{"compound": "Si2N2Te", "space_group": "Cmc21", "method": "r2SCAN meta-GGA", "net magnetic moment μ [μB/atom]": 0.00}
{"compound": "AgCsHfSSe2", "space_group": "P21/m", "method": "r²SCAN+rVV10", "theoretical minimum direct band gap [eV]": 0.93}
{"compound": "PbPtI6", "space_group": "C2/c", "method": "r²SCAN+rVV10", "theoretical VBM–CBM gap [eV]": 1.04}
{"compound": "Ca18HfO42Sn11", "space_group": "P1", "system": "(010) surface plane", "method": "r2SCAN meta-GGA", "surface energy σ [J/m²]": 1.31}
{"compound": "CuMo2NbSe6", "space_group": "Cmc21", "method": "r²SCAN+rVV10", "B_0 [GPa]": 74}
{"compound": "Al2Ru2Zn", "space_group": "I4mm", "method": "r2SCAN meta-GGA", "B_0 [GPa]": 185}
{"compound": "Bi3GeMoO12V", "space_group": "Fdd2", "system": "(100) surface plane", "method": "r2SCAN meta-GGA", "surface energy σ [J/m²]": 0.62}
{"compound": "As4CdHgO12", "space_group": "C2/m", "method": "r²SCAN+rVV10", "cell volume per atom [Å³ per atom]": 11.2}
{"compound": "Tl2BaSiS4", "space_group": "P21/c", "method": "HSE06 hybrid DFT", "theoretical minimum direct band gap [eV]": 3.14, "theoretical E_g^SOC [eV]": 2.83}
{"compound": "Ga2Ge2KN2Th2", "space_group": "R-3m", "system": "(0001) surface plane", "method": "r²SCAN+rVV10", "surface energy σ [J/m²]": 0.55}
{"compound": "SrCuAl3", "space_group": "I4mm", "system": "(100) surface", "method": "r2SCAN meta-GGA", "workfunction [eV]": 3.75}
{"compound": "NdO6Sr2Ta", "space_group": "P21/c", "method": "r2SCAN meta-GGA", "cell volume per atom [Å³ per atom]": 14.8, "measured": "volume 14.67 Å³/atom (diffraction)"}
{"compound": "As4S3", "space_group": "Pnma", "system": "(111) surface", "method": "r²SCAN+rVV10", "surface energy σ [J/m²]": 0.15}
{"compound": "Mg21O20", "space_group": "Pmmm", "method": "r2SCAN meta-GGA", "energy above the lowest-energy combination of other phases [meV atom⁻¹]": 124, "DOS at the Fermi level [per eV per atom]": 0.05}
{"compound": "K2O4PdZn2", "space_group": "P42/m", "method": "r2SCAN meta-GGA", "net magnetic moment μ [μB/atom]": 0.00}
{"compound": "BeLi2Se4Si2Te2", "space_group": "Fdd2", "method": "the study of doping limits (r²SCAN, against HSE06's band edges)", "E_F − E_V at the p-type doping limit [eV]": 0.77, "E_C − E_F at the n-type doping limit [eV]": 1.18, "lesser of the p-type doping limit above E_V and the n-type doping limit below E_C [eV]": 0.77}
{"compound": "Au3La4NiPb4", "space_group": "P-43m", "system": "neutral V_Pb, Pb-rich", "method": "r2SCAN meta-GGA", "energy of formation [eV]": 1.95}
{"compound": "B1 MgSe", "method": "r²SCAN+rVV10", "theoretical density [g cm⁻³]": 4.23, "energy above the lowest-energy combination of other phases [meV atom⁻¹]": -720, "cohesive energy [eV atom⁻¹]": 3.73, "measured": "density 4.21 g/cm³ (rock salt); MgSe (phase not stated): cohesive energy 662 kJ/mol (heats of formation)"}
{"compound": "Ni3P", "space_group": "Pnma", "system": "(110) surface, no spin", "method": "r²SCAN+rVV10", "workfunction [eV]": 5.00}
{"compound": "SiSe2", "space_group": "P21/c", "method": "HSE06+D3", "ΔH_f [eV atom⁻¹]": -0.50, "measured": "SiSe2 (phase not stated): formation enthalpy -177.6 kJ/mol (single crystal, 298.15 K, fluorine combustion calorimetry)"}
{"compound": "As2CsLiTi", "space_group": "I-4m2", "method": "HSE06 hybrid DFT", "theoretical VBM–CBM gap [eV]": 1.22}
{"compound": "SrLaScGeO6", "space_group": "R3", "method": "r2SCAN meta-GGA", "theoretical VBM–CBM gap [eV]": 4.85}
{"compound": "BaS4Se3", "space_group": "P3", "method": "HSE06 hybrid DFT", "theoretical VBM–CBM gap [eV]": 2.14}
{"compound": "B2Ir5MnY2", "space_group": "P4/mbm", "method": "r2SCAN meta-GGA", "modulus of rigidity [GPa]": 84, "Young's modulus E [GPa]": 223}